Simulation summary

Within r2SCAN, AgNa2P in P63/mmc, #194 is found to have a cell volume per atom of 20 Å³/atom. Within vdW-DF-cx, CdI2-type titanium ditelluride is found to have a cell volume per atom of 26 Å³/atom. Measurements on it find a volume of 26.76 Å³/atom (diffraction). Within r2SCAN+rVV10, K16Si8PoSe7S16 in Cm, #8 is found to have a cell volume per atom of 28 Å³/atom. TaHSe in R-3m, #166 was studied in rev-vdW-DF2, where its cell volume per atom equals 15 Å³/atom. Within r2SCAN, NaPt4Ga2 in P42/mnm is found to have a cell volume per atom of 17 Å³/atom. discandium carbide in R-3m, #166 was studied in r2SCAN, where its cell volume per atom equals 18 Å³/atom. Be35AgO36 in Cm, #8 was studied in r2SCAN, where its cell volume per atom equals 7 Å³/atom. Within r2SCAN, Ni5Ge2 in P63cm, #185 is found to have a cell volume per atom of 11 Å³/atom. tetragonal spinel Rh2CuO4 was studied in r2SCAN, where its cell volume per atom equals 11 Å³/atom. As measured, it has a volume of 10.76 Å³/atom (295 K, diffraction). Within r2SCAN, AcNi2 in Fd-3m is found to have a cell volume per atom of 18 Å³/atom. thiospinel nickel cobalt sulfide was studied in r2SCAN, where its cell volume per atom equals 14 Å³/atom. Pt4Fe3 in I4/mmm, #139 was studied in r2SCAN, where its cell volume per atom equals 14 Å³/atom.